{"formula": "O3-CoLiO2", "case": "(10-10) biaxial strain, ε = -3%", "xc": "hybrid DFT (HSE06)", "calculated band gap [eV]": 4.15}
{"formula": "Cu2BaSe2", "sg": "I4/mmm", "case": "with the lattice vectors of BaCu2S2", "xc": "DFT (PBEsol)", "calculated band gap [eV]": 0.00, "experimental value": "unstrained Cu2BaSe2 (Pnma): band gap = 1.8 eV (powder, 295 K, diffuse reflectance)"}
{"formula": "c-BAs", "xc": "DFT (PBE)", "calculated band gap [eV]": 1.22, "experimental value": "band gap = 1.82 eV (cubic (zinc blende), single crystal, 300 K, UV-visible absorption)"}
{"formula": "face-centered cubic Al", "case": "at a pressure of 2.5 GPa", "xc": "DFT (PBEsol)", "calculated band gap [eV]": 0.00, "experimental value": "Al (Fm-3m) at ambient pressure: band gap = 0 eV (a metal, no gap)"}
{"formula": "quartz (SiO2)", "sg": "P3121", "xc": "GW (G0W0 from PBE)", "calculated band gap [eV]": 8.74, "experimental value": "band gap = 8.9 eV (α-quartz)"}
{"formula": "α-BeSO4", "case": "+2% equibiaxial strain in (001), other strain components zero", "xc": "mBJ", "calculated band gap [eV]": 10.17}
{"formula": "B4SbP3", "sg": "P-43m", "xc": "GLLB-SC", "calculated band gap [eV]": 1.34}
{"formula": "tetragonal TiPbO3", "sg": "P4mm", "case": "(001) biaxial strain, ε = +2.4%", "xc": "TASK", "calculated band gap [eV]": 2.49}
{"formula": "rhombohedral GeTe", "case": "at a pressure of 1.5 GPa", "xc": "B3LYP", "calculated band gap [eV]": 0.99, "experimental value": "GeTe (R3m) at ambient pressure: optical gap = 0.8 eV (crystalline, approximate absorption edge, probably Burstein-shifted above the true gap)"}
{"formula": "HgGa2", "sg": "Fm-3m", "xc": "DFT (PBE)", "calculated band gap [eV]": 0.00}
{"formula": "cubic CaNaF3", "xc": "DFT (r2SCAN)", "calculated band gap [eV]": 5.91}
{"formula": "B2 ScAg", "sg": "Pm-3m", "case": "at 2.5 GPa", "xc": "DFT (PBEsol)", "calculated band gap [eV]": 0.00}